With DFT (r2SCAN), we obtain for RaBaO2 (P4/mmm, tetragonal) a cell volume per atom of 22.4 Å³ per atom.

Calculations on AlMo6S8 (P1, triclinic) with DFT (r2SCAN) yield a cell volume per atom of 18.3 Å³ per atom.

With DFT (r2SCAN), we obtain for Na2CuAg3 (P63/mmc, hexagonal) a cell volume per atom of 19.3 Å³ per atom.

With DFT (r2SCAN), we obtain for YBi3(AsO4)4 (P-4m2) a cell volume per atom of 13.9 Å³ per atom.

With DFT (r2SCAN), we obtain for brown phase BaNd2CuO5 a cell volume per atom of 14.6 Å³ per atom. When it is measured, the volume is 14.49 Å³/atom (diffraction).

With DFT (PBE), we obtain for Sr3Al2Sn2 (Immm) a cell volume per atom of 32.1 Å³ per atom. Experiment gives it a volume of 31.21 Å³/atom (diffraction).

Calculations on Li3Bi (Fm-3m, cubic) with HSE06+D3 yield a cell volume per atom of 16.5 Å³ per atom.

Calculations on RhZnGa (Pnma) with DFT (r2SCAN) yield a cell volume per atom of 13.9 Å³ per atom.

Calculations on C15 LaRu2 (Fd-3m, cubic) with DFT (PBE) yield a cell volume per atom of 19.1 Å³ per atom. In the lab, LaRu2 (Fd-3m) shows a volume of 19.05 Å³/atom (diffraction).

Calculations on BaAg2S2 (P-3m1) with r2SCAN+rVV10 yield a cell volume per atom of 23.6 Å³ per atom. When it is measured, the volume is 23.97 Å³/atom (diffraction).

Calculations on TlLaThN2 (I4mm, tetragonal) with DFT (r2SCAN) yield a cell volume per atom of 23.4 Å³ per atom.

Calculations on TlZnCl3 (Pnma) with r2SCAN+rVV10 yield a cell volume per atom of 23.6 Å³ per atom.